First-principles data

compound & space group & system & theory & volume [Å³/atom] & experiment \\
\hline
cubic CsPbF3 & Pm-3m & +1% biaxial strain in the (001) plane & WC & 23.0 & unstrained CsPbF3 (Pm-3m): volume 21.77 Å³/atom (diffraction) \\
CrFe3 & C2/m & - & PBE & 11.0 & - \\
La3Sn & Pm-3m & - & MACE-MPA-0 (machine-learned potential) & 32.1 & volume 33.65 Å³/atom (diffraction) \\
alpha-GeTe & - & under 1.5 GPa & PBEsol & 25.3 & GeTe (Fm-3m) at ambient pressure: volume 27.27 Å³/atom (diffraction) \\
luzonite-type In0.75Ga0.25As & P-43m & - & PET-OMAD-S (machine-learned potential) & 26.8 & - \\
sphalerite-type CdTe & - & - & r2SCAN & 35.3 & volume 34.01 Å³/atom (diffraction) \\
NaScF4 & Cmmm & under 1 GPa & PET-OMat-S (machine-learned potential) & 14.1 & NaScF4 (P31) at ambient pressure: volume 12.50 Å³/atom (293 K, diffraction) \\
ZrSnO4 & P-3m1 & -1.5% (0001) biaxial strain & PBE+D3(BJ) & 13.6 & - \\
MgCuBiBr & P4/mmm & - & PET-OMat-S (machine-learned potential) & 24.6 & - \\
A15 Mo3Ga & Pm-3n & -2% biaxial strain in the (001) plane & PET-MAD-S 1.6 (machine-learned potential) & 14.7 & unstrained Mo3Ga (Pm-3n): volume 15.06 Å³/atom (65 K, diffraction) \\
ordered Hf0.5Ti0.5Si2 & Amm2 & +2% [001] uniaxial strain & PBEsol & 15.1 & - \\
rock-salt CsBr & Fm-3m & - & PBEsol & 46.7 & - \\
Pt3Fe & P4/mmm & +1.6% [100] uniaxial strain & MEAM (force field) & 14.2 & unstrained Pt3Fe (Pm-3m): volume 14.42 Å³/atom (diffraction) \\
HfSiC2 & P3m1 & - & PBE & 13.3 & - \\
Pb2NbTiO6 & P4/mmm & +3.6% biaxial strain in the (110) plane & MS2 & 13.3 & - \\
AgSbBr4 & P2/m & under 1 GPa & LDA & 27.7 & - \\
RuNiCuAl & P4mm & +2% [001] uniaxial strain & PBEsol & 12.1 & - \\
ordered Al0.5Ga1.5O3 & Cm & +1% [001] uniaxial strain & PBE & 10.6 & - \\
2H-AlN & - & +2% (0001) biaxial strain & r2SCAN & 10.7 & unstrained AlN (P63mc): volume 10.43 Å³/atom (diffraction) \\
ordered W0.5Mo0.5N & Pmma & -1.2% (010) biaxial strain & PET-OMat-S (machine-learned potential) & 10.0 & - \\
L10 AuAg & P4/mmm & +1.5% uniaxial strain along [100] & PBE+D3(BJ) & 17.0 & - \\
AlBNAs & P-6m2 & +1% uniaxial strain along [11-20] & PET-OMat-S+D3(BJ) (machine-learned potential) & 14.9 & - \\
ordered Ge0.5Si0.5O2 & Fmmm & - & r2SCAN & 19.3 & - \\
ordered Sb2S1.5Te1.5 & Immm & - & PBEsol & 27.1 & - \\